chalcopyrite BeGeN2 by r2SCAN -> heat of formation -0.76 eV atom⁻¹
Rb6OPo2 (space group P-3m1, trigonal) by rev-vdW-DF2 (remark: doubtful: it includes the strain energy of another functional's geometry) -> heat of formation -1.02 eV atom⁻¹
Sn2Mg (space group R-3m, rhombohedral) by PET-OMAD-S (machine-learned potential) -> heat of formation -0.09 eV atom⁻¹
Sn2GaAuBa (space group I4mm, tetragonal) by HSE06 -> heat of formation -0.57 eV atom⁻¹
Pt2Ta (space group Cmcm, orthorhombic) by LDA -> heat of formation -0.75 eV atom⁻¹
AlLaSeS (space group Pm, monoclinic) by PET-OMAD-S (machine-learned potential) -> heat of formation -1.40 eV atom⁻¹
AlGa3S4F4 (space group P3m1) by rVV10 -> heat of formation -1.70 eV atom⁻¹
Sn5GeAs6 (space group Cm, monoclinic) by PBEsol+D3(BJ) (remark: doubtful: it includes the strain energy of another functional's geometry) -> heat of formation -0.01 eV atom⁻¹
L12 Pd3Ti by LDA -> heat of formation -0.70 eV atom⁻¹; vs experimental value: Pd3Ti (P63/mmc): formation enthalpy = -260 kJ/mol (powder, direct synthesis calorimetry)
MnSr2O2Cl2 (space group I4/mmm, tetragonal) by HSE06 -> heat of formation -2.48 eV atom⁻¹
Nb2MoCN2 (space group I4/mmm, tetragonal) by MACE-MPA-0 (machine-learned potential) -> heat of formation -0.60 eV atom⁻¹
stannite Cu2CdSnSe4 (space group I-42m) by r2SCAN+D3(BJ)-ATM -> heat of formation -0.44 eV atom⁻¹